First-principles data

Within HSE, Al2PAs (P3m1) is found to have a computed band gap of 2.0 eV.
Sr2SbNbO6 (Pmm2) was studied in SevenNet-0 (machine-learned potential), where its lowest optical phonon frequency at Γ (imaginary shown as negative) equals -93.73 cm-1.
4H-SZn was studied in GGA-PBE, where its volume equals 20 Å^3/atom. In experiments on it, the volume is 19.81 Å³/atom (4-layer polytype, diffraction).
Nb7Mo (Pm-3) was studied in PET-MAD-S 1.6 (machine-learned potential), where its volume equals 18 Å^3/atom.
Within r²SCAN, B1 BaSe is found to have a volume of 37 Å^3/atom. Measurements on BaSe (Fm-3m) find a volume of 35.94 Å³/atom (diffraction).
rhombohedral BaTiO3 (R3m) (+3% biaxial strain in the (0001) plane) was studied in PBE0, where its computed band gap equals 4.9 eV. As measured, BaTiO3 (P4mm) has a band gap of 3.3 eV (n-type).
tetragonal ordered PbSe<sub>0.5</sub>Te<sub>0.5</sub> (P4/mmm) (P2/m site ordering, fraction of unlike pairs = 67%) was studied in PET-MAD-S 1.6 (machine-learned potential), where its volume equals 33 Å^3/atom.
Within r²SCAN, tetragonal HfO<sub>4</sub>Sn (I4<sub>1</sub>/a) (under 8 GPa pressure) is found to have a computed E<sub>g</sub>^dir of 4.110 eV.
Within GGA-PBE, monoclinic Be<sub>3</sub>S<sub>4</sub>Se<sub>2</sub>Zn<sub>3</sub> (Cm) ([001] axis strained by +1%, remaining dimensions unchanged) is found to have an electron band mass of 0.22 m_e.
Within MACE-MPA-0 (machine-learned potential), tetragonal CaMgP<sub>4</sub>Zr<sub>2</sub> (P4/mmm) is found to have an elastic constant C<sub>44</sub> of 38.18 GPa, a Hill-averaged Poisson ratio of 0.251, a polycrystalline longitudinal sound velocity of 6.449 km s⁻¹, an aggregate shear-wave velocity V<sub>S</sub> of 3.718 km s⁻¹ and a Debye characteristic temperature from elastic data of 455.4 K.
Within GGA-PBE, rhombohedral ordered AlP<sub>0.6</sub>As<sub>0.4</sub> (R3m) is found to have an aggregate shear-wave velocity V<sub>S</sub> of 3.919 km s⁻¹ and a Debye characteristic temperature from elastic data of 463.5 K.
hexagonal GaN (+1.5% biaxial strain parallel to (11-20)) was studied in GGA-PBEsol, where its lowest optical phonon frequency at Γ (imaginary shown as negative) equals 151.7 cm-1.